According to HSE, a SrPdIn(10-10) slab (P-62m, no. 189) (13.0 Å thick layer) has a calculated E_g of 0.00 eV. At the PBEsol+DMFT level, a thin (001)-oriented layer of Ta₂Rh₂In (approximately 8 Å thick, indexed in the unit cell of the ordered structure) shows a calculated E_g of 0.00 eV. At the LDA level, the (10-11) surface of Y2Ni2Se (R-3m) (13.4 Å film) shows a calculated E_g of 0.00 eV. At the BLYP level, PdHg (P2₁3, no. 198) shows a calculated E_g of 0.00 eV. According to LDA, an isolated sheet of Co₂Te₂ClBr (Pmm2, no. 25) (layer count 1) has a calculated E_g of 0.00 eV. According to HSE, a NbTi₂C₃(10-10) slab (P-3m1, no. 164) (13.3 Å thick layer) has a calculated E_g of 0.00 eV. According to GGA-PBEsol, the (100) surface of UCoP2 (P4/nmm) (3.6 Å film) has a calculated E_g of 0.00 eV. At the GGA-PBEsol level, SrLa₃Li₂ (P4/mmm, no. 123) shows a calculated E_g of 0.00 eV. At the optB88-vdW level, a TaNi₅(1 0 0) slab (C2/m, no. 12) (15.2 Å thick layer) shows a calculated E_g of 0.00 eV. At the M05 level, ScAsS₄ (I-4, no. 82) shows a calculated E_g of 3.19 eV. At the GGA-PBEsol level, a Cd₂Zn₂S₃Se(11-20) slab (R3m, no. 160) (8.0 Å thick layer) shows a calculated E_g of 1.80 eV. According to optB88-vdW, an InAl₃As₂Sb₂(11-20) slab (P3m1, no. 156) (6.4 Å thick layer) has a calculated E_g of 0.70 eV. According to HSE, a thin (001)-oriented layer of Ir₂In₅ (about 11 Å thick, with lanthanum in place of the outermost indium) has a calculated E_g of 0.00 eV. At the GGA-PBEsol level, Hf₂Ni₂AlSb (I-42d, no. 122) shows a calculated E_g of 0.51 eV. According to HSE, a thin (10-10)-oriented layer of Hf₃RhCo₂Al₃ (thickness ≈ 12 Å, indices referred to the ordered cell, Zr substituted for the outermost Hf) has a calculated E_g of 0.00 eV. According to HSE, the (010) surface of Pt2AuZn6 (C2/m) (3.8 Å film) has a calculated E_g of 0.00 eV. When BiInSe3 (alloy, R-3m) is measured, the band gap is 0.85 eV (film, optical). At the HSE03+SOC level, a BiInSe₃(0 0 1) slab (Pnma, no. 62) (13.5 Å thick layer) shows a calculated E_g of 1.42 eV. At the HSE level, a CoAuSn₆(10-10) slab (R-3, no. 148) (9.1 Å thick layer) shows a calculated E_g of 0.00 eV. According to HSE, the (100) surface of Cs3Ag2Cl3Br2 (I4/mmm) (10.2 Å film) has a calculated E_g of 3.48 eV. According to MS-PBEl, a Mg₃HfPd₄(1 1 0) slab (P4/mmm, no. 123) (11.5 Å thick layer) has a calculated E_g of 0.00 eV. At the BLYP level, LaPtGe2 (Cmcm) shows a calculated E_g of 0.00 eV. At the r²SCAN level, CsRbH2Br3Cl (C2) shows a calculated E_g of 5.02 eV. According to r²SCAN, La₄YIn₅ (P4/mmm, no. 123) has a calculated E_g of 0.00 eV. According to r2SCAN+D3(BJ), a Sc₂Cu₂Zn₃(1 0 0) slab (C2/m, no. 12) (4.2 Å thick layer) has a calculated E_g of 0.00 eV. At the HSE level, a CrFe₃Sb₄(10-10) slab (P-3m1, no. 164) (6.8 Å thick layer) shows a calculated E_g of 0.00 eV. At the TASK level, HfNb₂MoB₄ (C2/m, no. 12) shows a calculated E_g of 0.00 eV. According to optB86b-vdW, an Ag₆InAl(11-20) slab (R-3, no. 148) (11.5 Å thick layer) has a calculated E_g of 0.00 eV. According to r²SCAN, a Pd₂In(0 1 0) slab (Pnma, no. 62) (4.2 Å thick layer) has a calculated E_g of 0.00 eV. At the HSE level, CrRh₃ (Pm-3m, no. 221) (remark: doubtful) shows a calculated E_g of 0.00 eV. At the r2SCAN+SOC level, a Ti₂RhC(11-20) slab (R-3m, no. 166) (4.4 Å thick layer) shows a calculated E_g of 0.00 eV. According to DD-RSH-CAM, Y₂Zr₂O₇ (C2/m, no. 12) has a calculated E_g of 7.42 eV. At the HISS level, a FeCoSi(0 1 0) slab (Pnma, no. 62) (5.6 Å thick layer) shows a calculated E_g of 0.00 eV.